First-principles data

chromium thiophosphate [C2/m, #12] by M06-2X -> calculated energy band gap 4.65 eV; vs expt.: optical gap = 1.4 eV (optical absorption edge)
calcium manganese nickel phosphide CaMnNiP2 [I-4m2, #119], (1 0 0) surface, 3.8 Å thick by HSE06 -> calculated energy band gap 0.00 eV
Ta2WMo2 [Fmm2], (010) surface, 9.1 Å film by PBEsol -> surface energy 2.97 J/m^2
hafnium titanium telluride Hf2TiTe6 [C2/m, #12], two-dimensional structure, number of layers: 1 by HSE06+D3(BJ) -> density of states N(E) averaged over approximately E_F ± 0.2 eV 0.204 states/eV per atom
magnesium cadmium mercury selenide MgCd2HgSe4 [I-42m, #121], Ga_Hg, 1/5 substitution by HSE06 -> calculated largest eigenvalue gap in the neighborhood of the Fermi level 1.491 eV, calculated occupied-unoccupied gap 0.000 eV
zinc metasilicate [R3m, #160], (11-20) surface, 6.3 Å thick by r2SCAN -> average nearest-neighbor distance 1.730 angstrom, vertical distance between the film's topmost and bottommost nuclei 4.958 angstrom, shortest interatomic distance d_min 1.623 angstrom
CuIn2Sn2 intermetallic [C2/c, #15], (0 1 0) surface, 11.5 Å thick by r2SCAN -> calculated energy band gap 0.00 eV
Ca2Hf2Ge2O9Cl [P1], middle pair by HSE06 (remark: doubtful: it includes the strain energy of another functional's geometry) -> energy of the pair relative to the two isolated defects -3.297 eV
Sc6BiSb3Te2 [C2, #5] by PBEsol -> volume per atom 24.8 A^3/atom
Ga2SeS, N_S in a sheet, 1/8 substitution by PBEsol -> electron affinity (EA) 5.53 eV
Nb5B2P [Fmmm], Bi substituting for P, 1 in 4 by HSE06 -> substitutional energy 4.49 eV
Ag2Ga2Se3Te [C2, #5] by WC -> calculated largest eigenvalue gap in the neighborhood of the Fermi level 0.235 eV, calculated occupied-unoccupied gap 0.235 eV